{"formula": "Co4IrPt4", "sg": "C2/m", "xc": "r²SCAN", "crystal density [g/cm³]": 16.50, "crystal binding energy relative to isolated atoms [eV per atom]": 5.46, "electronic density of states at the Fermi level N(E_F) [per eV per atom]": 0.839}
{"formula": "Ag", "sg": "C2/m", "xc": "r²SCAN+rVV10", "average volume per atom [Å³ per atom]": 18, "measured": "Ag (Fm-3m): volume 16.87 Å³/atom (diffraction)"}
{"formula": "rock-salt NbC", "case": "dilute Re solute", "xc": "r²SCAN", "ΔH_sol(Re on Nb site) [eV]": 1.55, "heat of solution of rhenium on the niobium sublattice at the solubility limit [eV]": 1.68, "change in supercell volume on replacing one niobium atom with rhenium [Å^3]": -2.7, "Re_Nb–vacancy binding energy [eV]": 0.43}
{"formula": "Ba₄Fe₂Hf₂O₁₁ (barium iron hafnium oxide)", "sg": "P4/mmm", "xc": "r²SCAN", "K_0 [GPa]": 139}